Crystal & Space group & Case & Method & Result & lab value \\
\hline
Cu1 Mn1 Sb1 & I-4m2, No. 119 & - & LDA & mean density of states in a window of roughly ±0.4 eV centred on EF 0.478 states/eV per atom; maximum site-projected spin moment 3.571 μB & Cu1 Mn1 Sb1 (F-43m): ordered moment 3.4 μB (for Mn, 10 K, time-of-flight neutron powder diffraction refinement) \\
Pt8GeSi7 & Cm & -0.5% biaxial strain in the (010) plane & PBEsol & mean density of states in a window of roughly ±0.4 eV centred on EF 0.249 states/eV per atom; E_strained − E_unstrained 0.515 meV atom⁻¹; average in-plane stress (σxx + σyy)/2 (tensile > 0) -1.086 GPa & - \\
C2 Ge3 Si1 & P6_3/mmc, No. 194 & - & r2SCAN & mean density of states in a window of roughly ±0.4 eV centred on EF 0.258 states/eV per atom & - \\
IrNi7Ge2Si6 & Pm & +2% biaxial strain in the (001) plane & PBE & mean density of states in a window of roughly ±0.4 eV centred on EF 0.303 states/eV per atom; E_strained − E_unstrained 8.394 meV atom⁻¹; average in-plane stress (σxx + σyy)/2 (tensile > 0) 4.997 GPa & - \\
Lu2Ni3Si5 & Ibam & - & revPBE & mean density of states in a window of roughly ±0.4 eV centred on EF 0.282 states/eV per atom & - \\
thiospinel CoNi2S4 & - & -2% isotropic strain within the (100) plane & LDA & mean density of states in a window of roughly ±0.4 eV centred on EF 0.552 states/eV per atom; E_strained − E_unstrained 8.029 meV atom⁻¹; average in-plane stress (σxx + σyy)/2 (tensile > 0) -4.838 GPa & - \\
Nb1 W1 & Cmmm, No. 65 & - & PBEsol & mean density of states in a window of roughly ±0.4 eV centred on EF 0.699 states/eV per atom & - \\
C3 N3 Nb5 Ti1 & Cm, No. 8 & - & PBE & mean density of states in a window of roughly ±0.4 eV centred on EF 0.395 states/eV per atom & - \\